Calculated properties

compound; symmetry; system; functional; remark; result; measured
tetragonal CoSc2Mg2; I4/mmm, tetragonal; P = 4 GPa; PBEsol+SOC; doubtful: the k-mesh, or the interpolation on it, may be too coarse; "electronic density of states near the Fermi level (within about 0.2 eV) 0.543 states/eV per atom; highest spin moment of any atom 0.604 Bohr magnetons"; -
rhombohedral Ir3Ca2Si; R-3m, rhombohedral; -; GGA-PBEsol; -; mean atomic volume 16.9 A^3/atom; -
tetragonal Ni4Pt4RuFe; P4mm, tetragonal; -; mBEEF; -; net magnetization 0.75 μB/atom; -
Sc2NbSb; Ama2; -; PET-OMAD-S (machine-learned potential); -; lowest zone-center optical phonon frequency (negative if imaginary) 56.53 cm^-1; -
pyrite-type TiO2; Pa-3; -; evGW@r2SCAN; -; "calculated lowest direct bandgap 3.362 eV; 50th-percentile optical transition energy 6.170 eV"; TiO2 (anatase, I41/amd): smallest direct gap = 3.98 eV (experiment quoted from earlier work)
tetragonal ZnHg2CdTe4; P-4m2, tetragonal; -; GGA-PBEsol; -; "Voigt–Reuss–Hill shear modulus 15.51 GPa; Young's modulus (Voigt–Reuss–Hill average) 41.57 GPa; elastic constant C11 67.72 GPa; elastic constant C12 25.21 GPa; elastic constant C13 37.04 GPa; elastic constant C33 56.07 GPa"; -
trigonal Nb2FeCa3O9; P-3m1, trigonal; P = 3 GPa; r2SCAN meta-GGA; -; mean atomic volume 12.2 A^3/atom; -
trigonal Al3Ga5Te3Se5; P3m1, trigonal; P = 0.5 GPa; r2SCAN+D3(BJ); -; conduction-band effective mass 0.48 m0; -
cubic chromium monosilicide (CrSi); P213, cubic; under uniaxial strain of -1.5% in the [110] direction; BEEF-vdW; -; mean atomic volume 12.0 A^3/atom; unstrained CrSi (P213): volume = 12.33 Å³/atom (diffraction)
tetragonal SnAlTa4; I422, tetragonal; -; MS1; -; electronic density of states near the Fermi level (within about 0.2 eV) 0.707 states/eV per atom; -
orthorhombic SnMgO2; Imma, orthorhombic; -; r2SCAN+D3(BJ); -; E_form -1.93 eV atom⁻¹; -
ScCu2TaO6; R3; -; MGGAC; -; "electronic density of states near the Fermi level (within about 0.2 eV) 0.780 states/eV per atom; degree of spin polarisation around E_F -11.57 %; highest spin moment of any atom 0.631 Bohr magnetons"; -
tetragonal AlZn7Ba2; P-4m2, tetragonal; -; r2SCAN meta-GGA; -; electronic density of states near the Fermi level (within about 0.2 eV) 0.577 states/eV per atom; -
TiVInC; P63mc; -; r2SCAN meta-GGA; -; "elastic constant C33 265.4 GPa; elastic constant C44 102.0 GPa; polycrystalline Poisson's ratio ν (Hill average) 0.220; aggregate compressional wave velocity V_P 6.310 km/s; polycrystalline shear wave velocity 3.779 km/s; Θ_D (elastic) 515.1 K"; -
cubic InCo2U; Fm-3m, cubic; -; MS0; doubtful; mean atomic volume 16.7 A^3/atom; -
tetragonal Ag3Ni4Co; P4mm, tetragonal; +3% (100) biaxial strain, out-of-plane dimension fixed; GGA-PBEsol; -; net magnetization 0.49 μB/atom; -
GaB4As3PSb; P1; at 12 GPa; HSE06 hybrid DFT; -; "calculated lowest direct bandgap 2.330 eV; directionally averaged hole effective mass (harmonic mean) 0.237 m0"; -
orthorhombic ordered Cd0.2Zn0.8O; Immm, orthorhombic; under uniaxial strain of +4.5% in the [010] direction; DFT-LDA; -; calculated E_gap 0.47 eV; -
trigonal MnCo; P3m1, trigonal; biaxial ε_∥ = -2.4%, (10-10) plane; GGA-PBEsol; -; "electronic density of states near the Fermi level (within about 0.2 eV) 1.434 states/eV per atom; average electron speed at the Fermi level 2.364 10⁵ m/s; degree of spin polarisation around E_F -0.41 %; highest spin moment of any atom 1.020 Bohr magnetons; ΔE vs. the undeformed cell 20.41 meV atom⁻¹; mean in-plane normal stress in the tension-positive convention -13.72 GPa"; -
HfMo3C2N2; R-3m; -; r2SCAN meta-GGA; -; electronic density of states near the Fermi level (within about 0.2 eV) 0.652 states/eV per atom; -
triclinic C10H8ClNO2S; P-1, triclinic; -; rVV10; doubtful; conduction-band effective mass 3.07 m0; -
Mg4Sn3; Immm; +3.6% shear strain between [100] and [010]; TASK; -; electronic density of states near the Fermi level (within about 0.2 eV) 0.321 states/eV per atom; -
rhombohedral Al3GaP3As; R3m, rhombohedral; -; TASK; -; conduction-band effective mass 0.35 m0; -
trigonal Zn4Pb4Se7Te; P3m1, trigonal; -; MS-PBEl; doubtful: it includes the strain energy of another functional's geometry; E_form -0.42 eV atom⁻¹; -